Simulation summary

## ottemannite tin sesquisulfide
RPBE results
remark: it relaxed far from the starting structure
lattice constant a: 10.603 Å
lattice constant b: 3.792 Å
lattice constant c: 18.215 Å
expt.: a = 8.878, b = 3.751, c = 14.02 Å (diffraction, on the paper's own axes)

## CeRh₃ in Pm3̄m
revPBE results
lattice constant a: 4.080 Å
expt.: a = 4.023 Å (Cu3Au type)

## LiOH (lithium hydroxide) in P4/nmm
HSE06 results
lattice constant a: 3.525 Å
lattice constant c: 4.564 Å
expt.: a = 3.553, c = 4.348 Å (298 K, X-ray powder diffraction)

## YbB₆ (ytterbium hexaboride) in Pm3̄m
PBE+D3 results
lattice constant a: 4.090 Å
expt.: a = 4.148 Å (polycrystal)

## diamond (carbon)
HSEsol results
lattice constant a: 3.535 Å
expt.: a = 3.57 Å (diamond, experimental reference value)

## EuF₂ (europium(II) fluoride) in Fm3̄m
HSEsol results
lattice constant a: 5.776 Å
expt.: a = 5.796 Å (fluorite type)

## orpiment (arsenic trisulfide)
revTPSS results
lattice constant a: 4.246 Å
lattice constant b: 9.935 Å
lattice constant c: 12.177 Å
cell angle β: 109.99 degrees
expt.: a = 4.263, b = 9.606, c = 12.184 Å (monoclinic alpha (orpiment), 300 K, P21/c setting, synchrotron powder XRD, on the paper's own axes)

## corundum-type Mg₄Ta₂O₉
BLYP results
lattice constant a: 5.236 Å
lattice constant c: 14.307 Å
expt.: a = 5.163, c = 14.035 Å (single crystal, single-crystal X-ray diffraction)